First-principles data

Ni9Ge2Si (P4/mmm, no. 123) / DFT (r2SCAN) / volume 10.8 Å³ per atom
Cu3In2Cr4Se12 (C2/m) / DFT (r2SCAN) / volume 21.4 Å³ per atom
ScCu9Ga2 (R-3m) / DFT (r2SCAN) / volume 13.3 Å³ per atom
Ca2RhCuIn (Imm2, no. 44) / DFT (r2SCAN) / volume 22.1 Å³ per atom
Rb2AgCaF6 (P4/mmm) / DFT (r2SCAN) / volume 17.1 Å³ per atom
SnVBr4 (P2/m, no. 10) / r2SCAN+U+rVV10 / volume 29.7 Å³ per atom
Dy3Os (Pnma, no. 62) / DFT (r2SCAN) / volume 26.2 Å³ per atom
V3Ru (Cmcm, no. 63) / DFT (r2SCAN) / volume 13.2 Å³ per atom
C11H15N3O3 (P-1, no. 2) / r2SCAN+rVV10 / volume 8.8 Å³ per atom
AlH3 (Fd-3m) / DFT (r2SCAN) / volume 11.4 Å³ per atom; vs experiment: AlH3 (Pnnm): volume = 9.52 Å³/atom (293 K, diffraction)
Sr2Ca2Mn3TiO12 (Pm) / r2SCAN+U / volume 10.9 Å³ per atom
La3SbP2 (Immm, no. 71) / r2SCAN+rVV10 / volume 30.0 Å³ per atom
Ca5Rh2Sb (I4/mcm, no. 140) / DFT (r2SCAN) / volume 26.9 Å³ per atom
Sc2Ni3Si (R-3m, no. 166) / DFT (r2SCAN) / volume 13.6 Å³ per atom
Sr2NiIr3Ge4 (P-4m2) / DFT (r2SCAN) / volume 18.6 Å³ per atom
HfZr2Pt (P4/mmm, no. 123) / DFT (r2SCAN) / volume 20.4 Å³ per atom
C20H6F10N2 (P-1, no. 2) / r2SCAN+rVV10 / volume 10.4 Å³ per atom; vs experiment: volume = 11.36 Å³/atom (293 K, diffraction)
MnPd3Ga2 (P4/mmm, no. 123) / DFT (r2SCAN) / volume 14.7 Å³ per atom
Ba3Mg7Ga4 (C2/m) / DFT (r2SCAN) / volume 27.0 Å³ per atom
CsRbMgPb (Ama2, no. 40) / DFT (r2SCAN) / volume 46.8 Å³ per atom
BaMg2InGa (I4mm) / DFT (r2SCAN) / volume 27.8 Å³ per atom
C15H15ClN2O3 (P-1) / r2SCAN+rVV10 / volume 9.5 Å³ per atom
Ba2Mg4GeSi3 (P-4m2, no. 115) / DFT (r2SCAN) / volume 24.4 Å³ per atom
Ag4InGa (C2/m, no. 12) / DFT (r2SCAN) / volume 18.6 Å³ per atom